Calculated properties

Compound & Symmetry & Method & Result & measured \\
\hline
Sr$_{2}$PbO$_{4}$ & Pbam & DFT (r2SCAN) & volumetric mass density 6.754 g/cm^3; mean nearest-neighbour distance 2.284 angstrom; lattice constant a 6.169 angstrom; length of lattice vector b 10.13 angstrom; lattice parameter c 3.513 angstrom; mean bond length between the Pb site and its 6 nearest neighbours 2.237 angstrom & a = 6.155, b = 10.06, c = 3.498 Å (diffraction, on the paper's own axes) \\
Al$_{5}$NP$_{3}$As & Imm2 & DFT (r2SCAN) & volumetric mass density 2.860 g/cm^3; mean nearest-neighbour distance 2.260 angstrom; lattice constant a 3.764 angstrom; length of lattice vector b 3.764 angstrom; lattice parameter c 25.96 angstrom; mean bond length between the Al site and its 4 nearest neighbours 2.297 angstrom & - \\
SrNiRuSiGe & C222$_{1}$ & DFT (r2SCAN) & volumetric mass density 6.413 g/cm^3; mean nearest-neighbour distance 2.514 angstrom; lattice constant a 5.727 angstrom; length of lattice vector b 10.99 angstrom; lattice parameter c 5.727 angstrom; mean bond length at the Ge site for 4-fold coordination 2.416 angstrom & - \\
Cd$_{5}$Hg$_{3}$Se$_{4}$Te$_{4}$ & R3m & DFT-PBEsol & volumetric mass density 6.605 g/cm^3; mean nearest-neighbour distance 2.699 angstrom; lattice constant a 4.458 angstrom; lattice parameter c 87.21 angstrom; mean bond length between the Hg site and its 4 nearest neighbours 2.733 angstrom & - \\